1. tetragonal Al2NP [#115], with the lattice vectors of Ga2NP: HSE06 theoretical direct band gap 2.036 eV
2. Cs2TlBiBr6 [Fm-3m], -1.5% biaxial strain in the (001) plane: HSE06@PBE theoretical direct band gap 2.037 eV
3. rhombohedral CdCl2 [#166], +3% biaxial strain parallel to (0001): HSE06@PBE theoretical direct band gap 4.555 eV; vs measured: unstrained CdCl2 (R-3m): band gap 6.4 eV (single crystal, near-normal-incidence reflectance)
4. rhombohedral BiBa2SbO6 [#148], +1.6% biaxial strain parallel to (10-10): GW (G0W0 from PBE) theoretical direct band gap 3.781 eV
5. tetragonal SnMgO2 [#99]: LDA theoretical direct band gap 1.883 eV
6. hexagonal LaCl3: PBEsol theoretical direct band gap 3.898 eV; vs measured: band gap 7.0 eV
7. cubic TiSiO4 [#216], -0.75% biaxial strain parallel to (001): PBE theoretical direct band gap 4.210 eV
8. orthorhombic Ta2LiRbO6 [#38], with the lattice vectors of KLiTa2O6: HSE06@PBE theoretical direct band gap 4.605 eV